crystal, functional, average volume per atom [A^3/atom], expt.
zinc telluride (ZnTe), bond-order (force field), 27.4, volume 28.08 Å³/atom (diffraction)